Within r2SCAN, cubic CaY2O4 (Fd-3m) is found to have an average volume per atom of 15.8 Å3/atom.

monoclinic Mo3O4(OH)2 (P21/c) was studied in r2SCAN+U, where its average volume per atom equals 10.1 Å3/atom.

monoclinic CrZn3P4 (P21/c) was studied in r2SCAN+rVV10, where its average volume per atom equals 17.4 Å3/atom.

Within r2SCAN+rVV10, Rb2HfTeO6 (Fm-3m) is found to have an average volume per atom of 13.2 Å3/atom.

zinc-blende CdTe (F-43m) was studied in HSE06+D3, where its average volume per atom equals 33.4 Å3/atom. Experiment gives it a volume of 34.01 Å³/atom (diffraction).

Within r2SCAN+rVV10, V2O5 (P21/m) is found to have an average volume per atom of 12.6 Å3/atom. When V2O5 (Pmmn) is measured, the volume is 12.65 Å³/atom (diffraction).

monoclinic FeAlO3 (C2/m) was studied in r2SCAN+U, where its average volume per atom equals 10.1 Å3/atom. Experimentally, FeAlO3 (Pna21) has a volume of 9.82 Å³/atom (30 K, diffraction).

orthorhombic LiAlH4 (Pbcn) was studied in r2SCAN, where its average volume per atom equals 8.0 Å3/atom. In experiments on LiAlH4 (P21/c), the volume is 11.47 Å³/atom (diffraction).

trigonal AgHfVO5 (P-3) (no spin) was studied in r2SCAN+U, where its average volume per atom equals 16.4 Å3/atom.

Sr2LaGaS5 (Pnma) was studied in r2SCAN, where its average volume per atom equals 28.1 Å3/atom.

Within r2SCAN+rVV10, monoclinic Cu2MgSiTe3S (Cm) is found to have an average volume per atom of 24.9 Å3/atom.

Within r2SCAN+rVV10, triclinic IrMo5Te8 (P1) (no spin) is found to have an average volume per atom of 25.4 Å3/atom.